Calculated properties

As measured, SnS2 (P-3m1) has a smallest direct gap of 2.88 eV (CdI2 type, single crystal, forbidden direct transitions, optical absorption). Within HSE06@PBE, 2H-SnS₂ is found to have a computed smallest direct gap of 2.589 eV.
The neutral Cd vacancy in orthorhombic Zn₂CdO₃ (Cmc2₁, No. 36) (supercell size: 24 atoms, reference: pure elements) was studied in MACE-MPA-0+D3(BJ) (machine-learned potential), where its formation energy equals 4.13 eV.
Within DFT-PBEsol, PtNi3 (Cmmm) is found to have a lattice constant a of 5.090 Å, a lattice constant b of 7.091 Å, a lattice constant c of 2.607 Å, a density of 13.10 g/cm³, a mean distance to the nearest neighbour of 2.542 Å and a mean distance from Ni to its 12 nearest neighbours of 2.553 Å.
A two-dimensional (2D) nanosheet of ordered Sb₂Se₂.₅S₀.₅ was studied in DFT (LDA), where its energy of mixing from Sb2S3 and Sb2Se3 as such sheets equals -4.191 meV/atom.
Within DFT (r2SCAN), the (010) surface of RuVO4 (P21/c) (9.5 Å film) (remark: doubtful: it includes the strain energy of another functional's geometry) is found to have a surface energy of 1.02 J/m².
When TiO2 (P42/mnm) is measured, the ionisation energy is 7.67 eV (single crystal, (110) face, UPS work function plus XPS valence-band edge). The (100) surface plane of rutile (TiO₂) (film 4.6 angstroms in thickness) was studied in DFT-PBEsol, where its ionization energy equals 8.01 eV.
Within r²SCAN+D3(BJ), K at the Ag position in orthorhombic AuAgF₄ (Fmmm, No. 69) (sublattice concentration 1/4) (remark: doubtful: it includes the strain energy of another functional's geometry) is found to have a substitution energy of -4.10 eV.
Within DFT-PBEsol, the (110) surface of HfSi2C3 (Cmc21) (5.0 Å film) is found to have an ionization energy of 3.77 eV.
Within PET-OMat-S (machine-learned potential), the neutral Pd vacancy in monoclinic Al₃Pd₂ (C2/m, No. 12) (-1.5% biaxial (112̄0) strain, 30-atom supercell, Al-rich conditions) is found to have a formation energy of 0.49 eV.
Within rVV10, a sheet of Mo2S3Se (Pm) (1 layer) is found to have a cleavage energy of 0.45 J/m².
Within DFT-PBEsol, Al4AsSb3 (Amm2) is found to have a formation energy of -0.17 eV per atom.
Within rev-vdW-DF2, a sheet of ScFeCl6 (R3) (2 layers) is found to have a mean distance to the nearest neighbour of 2.408 Å, a height between the outermost atoms of 8.634 Å and a mean spacing of the layers of 5.838 Å.
In experiments on bulk SiC (cubic, F-43m), the smallest direct gap is 6.0 eV (300 K). Within PBE+D3(BJ), the (110) surface plane of zinc-blende SiC (10.8 Å layer with hydrogen surface passivation) is found to have a computed smallest direct gap of 2.103 eV.
Within r²SCAN+rVV10, the neutral Zr vacancy (next to 6 Ti and 6 Zr) in monoclinic ordered Zr₀.₄Ti₀.₆ (Cm, No. 8) (Ti-rich limit, 30-atom supercell) (remark: doubtful: it includes the strain energy of another functional's geometry) is found to have a formation energy of 2.14 eV.
Within MACE-MPA-0 (machine-learned potential), BaSrOI2 (Ima2) is found to have a shear modulus (Hill average) of 9.11 GPa, a Young's modulus (Hill average) of 24.46 GPa, a highest zone-centre vibration of the computed cell of 406.0 cm⁻¹, an energy of mixing from Sr2OI2 and Ba2OI2 in the Ibam structure of 7.832 meV/atom, a Poisson's ratio (Hill average) of 0.343 and a longitudinal speed of sound in a polycrystal of 2.855 km/s.
Within vdW-DF2, tetragonal Hf₃Si₂ (P4/mbm, No. 127) is found to have a density of states within about 0.4 eV of the Fermi level of 0.671 states/eV per atom.
A neutral Se-on-S antisite (site 1 of 2) in trigonal ordered InTe₀.₂₅Se₀.₅S₀.₂₅ (P3m1, No. 156) (48 atoms/cell) was studied in DFT-PBE, where its computed widest gap near the Fermi level equals 0.201 eV and its computed gap between filled and empty levels equals 0.201 eV.
Within DFT-PBEsol, orthorhombic AlNi₄CoSi₄ (Cmmm, No. 65) (remark: doubtful: the cell and its end members may not have kept one structure) is found to have an energy of mixing from CoNi4Al5 and CoNi4Si5 in the Cmmm structure of -19.37 meV/atom.
Within MACE-MPA-0 (machine-learned potential), N at the O position (site 2 of 2) in rhombohedral MgSeO (R3, No. 146) (sublattice concentration 1/8) is found to have a substitution energy of 3.28 eV.
A two-dimensional (2D) nanosheet of orthorhombic Sb₂Se₃ (Pnma, No. 62) (1 monolayer) was studied in DFT (LDA), where its electron effective mass equals 0.12 electron masses.
The (100) surface plane of orthorhombic RuB₂ (film 4.3 angstroms in thickness) was studied in DFT (LDA), where its work function equals 5.21 eV.
Within DFT (r2SCAN), Nb substituting for Ta in TaSiC2 (P3m1) (1 in 9) is found to have a lattice constant a of 3.210 Å, a lattice constant c of 5.521 Å, a mean distance from the doped site to its 4 nearest neighbours of 2.090 Å and a change in volume per atom of 0.010 %.
Within DFT-PBE, the (100) surface plane of tetragonal Ir₂LaAs₂ (P4/nmm, No. 129) (film 6.5 angstroms in thickness) (remark: doubtful) is found to have a density of states within about 0.2 eV of the Fermi level of 0.575 states/eV per atom.
TiAlSi (Fdd2) was studied in PW91, where its density of states within about 0.4 eV of the Fermi level equals 0.787 states/eV per atom.